Computed values

crystal & symmetry & system & method & result & experiment \\
\hline
ordered Mg0.375Hg0.125Zn0.5S & No. 160 & - & r2SCAN meta-GGA & harmonic mean of the directional hole effective masses 0.469 m0; mixing enthalpy with respect to R3m HgZnS2 and R3m MgZnS2 -0.105 meV per atom & - \\
hafnium monosilicide (HfSi) & No. 194 & - & DFT (PBEsol) & density of states within about 0.2 eV of the Fermi energy 0.340 states/eV per atom & - \\
MgZn3S4 & P3m1 & - & r2SCAN meta-GGA & calculated largest gap near EF 2.917 eV; calculated electronic gap between occupied and empty levels 2.917 eV & Zn0.75Mg0.25S (alloy, P63mc): band gap 3.95 eV (film, 300 K, optical transmission) \\
Rh3Al & P63/mmc & (0001) surface, 6.5 Å film & DFT (PBEsol) & work function Φ 4.9 eV & - \\
Sr2HfO4 & No. 55 & Ca(Sr), sublattice concentration 1/8 & MACE-MPA-0 (machine-learned potential) & substitutional energy -0.3 eV & - \\
(11-20) Al2NP surface & No. 156 & t_film = 7.0 Å & r2SCAN meta-GGA & IP 5.5 eV & - \\
ordered In0.75Ga0.25P0.125As0.875 & No. 6 & Mg(Ga) (next to 3 As and 1 P), sublattice concentration 1/4 & MACE-MPA-0 (machine-learned potential) & substitutional energy -0.3 eV & - \\
2H-SnS2 & P-3m1 & sheet, 4 layers & DFT-LDA & electron affinity 5.4 eV & SnS2 (P-3m1): electron affinity 4.16 eV (single crystal, 300 K, slight surface contamination, possible band bending, XPS and IPES) \\